DFT results

Ni3S4Sn (P-43m, #215) by LAK -> E_f -0.10 eV/atom
GaLi2Rh (F-43m, #216) by GW (G0W0 from PBEsol) -> calculated band-gap energy 0.00 eV
CoFe14In (Cmmm, #65) by PET-OMat-S (machine-learned potential) -> min. optical phonon freq. at Γ (imag. as negative) 82.13 cm^-1
AgAuBa2In (Imm2, #44) by DFT (PBEsol) -> density of states within about 0.4 eV of the Fermi energy 0.606 states/eV per atom, total energy with respect to the Pmmm-ordered phase -3.502 meV/atom
MoPt2Te6 (C2/m, #12) by rev-vdW-DF2 -> V/N 25.8 A^3/atom
Ag2AsCuS4 (Fmm2, #42) by DFT (PBEsol) -> total energy with respect to the I-4-ordered phase 26.00 meV/atom
Mo5W4Al (P4/mmm) by hybrid DFT (HSE06) -> density of states within about 0.2 eV of the Fermi energy 0.557 states/eV per atom, shear modulus (VRH average) 111.3 GPa, E_Hill 293.4 GPa, c11 486.7 GPa, c12 168.2 GPa, c13 184.1 GPa
MnPt2 (C2/m, #12) by DFT (r2SCAN) -> density of states within about 0.2 eV of the Fermi energy 0.592 states/eV per atom, maximum local spin moment 4.056 Bohr magnetons
GaSc5Te4 (I4/m, #87) by r²SCAN+rVV10 -> density of states within about 0.2 eV of the Fermi energy 0.488 states/eV per atom
GaRu (Immm, #71) by SG4 -> V/N 14.0 A^3/atom [experimental value: GaRu (Pm-3m): volume 13.64 Å³/atom (diffraction)]
O8Ru2TaV (Imm2, #44), +1.2% biaxial strain in the (010) plane by DFT (PBEsol) -> density of states within about 0.4 eV of the Fermi energy 0.423 states/eV per atom, E_strain 5.214 meV/atom, mean in-plane stress σ∥ (positive = tensile) 6.456 GPa
Sc3HfN4 (Cmmm), -1% uniaxial strain along [001] by DFT (r2SCAN) -> distance from nitrogen to the furthest atom in its first coordination sphere 2.288 Å, avg. transverse strain εT 0.193 %
Au2CuSnTe4 (I-42m, #121) by vdW-DF2 -> density of states within about 0.2 eV of the Fermi energy 0.456 states/eV per atom
Pt5RuZn4 (P4/mmm) by BEEF-vdW -> V/N 15.1 A^3/atom
AlMo4Ru5 (P4/mmm, #123), +2.25% shear strain between [100] and [001] by OFR2 -> density of states within about 0.2 eV of the Fermi energy 0.970 states/eV per atom
Se3Sn2Sr (Immm, #71), +2.4% uniaxial strain along [010], other dimensions held by DFT (PBEsol) -> E_strain 5.653 meV/atom, uniaxial tensile stress (negative in compression) 2.739 GPa